Au8O3S (P-42m), under biaxial strain of -1.6% in the (001) plane by PW91 => hole effective mass mh* harmonically averaged over directions 0.264 m_0
InSn (Cmme), at 0.5 GPa by PBE (remark: without LO-TO splitting) => ω_max(Γ) 87 cm⁻¹
HfSi2O6 (C222) by HSEsol => calculated Eg^dir 6.863 eV
AlSe, sheet, -0.75% uniaxial strain along a shortest lattice vector by HSE06@PBE => calculated bandgap 2.35 eV
Mo3ReS8 (P-6m2) by PBE+D3(BJ) => cell volume per atom 17.2 Å^3/atom
Mg3N2O8 (P21/c) by PBE (remark: without LO-TO splitting) => ω_max(Γ) 1004 cm⁻¹
titanium disulphide, sheet, keeping the SnS2 lattice by LDA (VWN) => calculated bandgap 0.55 eV
Cd2SeTe (P-4m2) by PBE => ΔE (vs. R3m phase) -3.68 meV atom⁻¹
BaLuV2O6 (Cmmm) by PBE+U => formation energy -3.00 eV/atom
TiNbCN (P4/mmm) by r2SCAN => density of states within about 0.2 eV of the Fermi energy 0.376 states/eV per atom, average Fermi velocity 7.354 10⁵ m/s
CuAu-ordered GaAs0.5Sb0.5 (P-4m2), under biaxial strain of -1.2% in the (001) plane by r2SCAN => cell volume per atom 25.4 Å^3/atom
Sc2GeSiO7 (Cm) by PBE => a 6.569 angstrom, lattice constant b 8.702 angstrom, lattice constant c 4.863 angstrom, ρ 3.707 g/cm^3, average nearest-neighbor distance 1.764 angstrom, interaxial angle β in the conventional cell 102.8 deg
BiSbSeTe2, sheet by PBE+D3(BJ) => electron affinity (EA) 4.34 eV
CuGeO2 (P4/nmm) by LDA => density of states within about 0.2 eV of the Fermi energy 0.272 states/eV per atom
ScAl3O6 (R3) by rSCAN (remark: doubtful: it includes the strain energy of another functional's geometry) => formation energy -3.47 eV/atom
FeVN2Cl2 (P-6m2) by rev-vdW-DF2 => density of states within about 0.2 eV of the Fermi energy 0.443 states/eV per atom, spin polarization near the Fermi level 17.72 %, maximum atom-resolved spin moment 3.401 μ_B
BaInP (I41md) by PBEsol => cell volume per atom 29.0 Å^3/atom
NiAs-type manganese monoselenide, (0001) biaxial strain, ε∥ = +2%, ε⊥ = 0 by LDA => maximum atom-resolved spin moment 3.986 μ_B, strain energy Es 6.363 meV atom⁻¹, average in-plane stress (σxx + σyy)/2 (tensile > 0) 2.735 GPa
PbZrO2Se (P4/mmm), at 7.5 GPa by PBEsol => lowest optical phonon frequency at Γ (imaginary shown as negative) -220.7 cm⁻¹
zinc blende magnesium monosulfide, uniaxial ε_[111] = +1.5%, ε⊥ = 0 by HSE06@PBE => calculated bandgap 4.35 eV
YInSe2Cl2, sheet, on the lattice of YInTe2Cl2 by HSE06@PBE (remark: doubtful) => ionisation energy 7.25 eV
TaNb3N4 (Imm2) by r2SCAN => formation energy -1.38 eV/atom
Ge2As2Te5 (P-3m1), +0.5% uniaxial strain parallel to [11-20] by rev-vdW-DF2 => strain energy Es 0.140 meV atom⁻¹, axial stress under uniaxial loading (tensile positive) 0.327 GPa
NaCrSe2 (R-3m) by SCAN => calculated bandgap 1.32 eV
ordered Sc0.6In0.2Al0.2N (Cm), under biaxial strain of +2.4% in the (100) plane by SevenNet-l3i5+D3(BJ) (machine-learned potential) => strain energy Es 15.28 meV atom⁻¹, average in-plane stress (σxx + σyy)/2 (tensile > 0) 8.998 GPa
cubic perovskite strontium ferrate(IV) by LDA (VWN) => density of states within about 0.2 eV of the Fermi energy 0.230 states/eV per atom, spin polarization near the Fermi level -31.73 %, maximum atom-resolved spin moment 2.654 μ_B [lab value: ordered moment 2.7 μB (cubic perovskite, for Fe, spiral order, near-stoichiometric oxygen)]
MoAg (P4/mmm), +2.4% biaxial strain in the (001) plane, other dimensions held by PBEsol (remark: doubtful) => strain energy Es 26.05 meV atom⁻¹
Zn4PtSeTe4 (P4mm) by MS2 (remark: doubtful: it includes the strain energy of another functional's geometry) => formation energy 0.00 eV/atom
yttrium orthoniobate (Cmmm), at 3 GPa by PBE => cell volume per atom 13.2 Å^3/atom [lab value: YNbO4 (C2/c) at ambient pressure: volume 12.22 Å³/atom (diffraction)]
Li2CoMn3O8 (C2/m) by PBE+U => magnetic moment 0.71 μB per atom
Ge2ZrSnO6 (R3m) by revTPSS => cell volume per atom 14.0 Å^3/atom
IrPtGeSi (Pm), (001) biaxial strain, ε∥ = +3%, ε⊥ = 0 by PBE => average nearest-neighbor distance 2.459 angstrom, minimum first-shell distance around Si 2.416 angstrom, first-shell Si bond distance (max.) 3.027 angstrom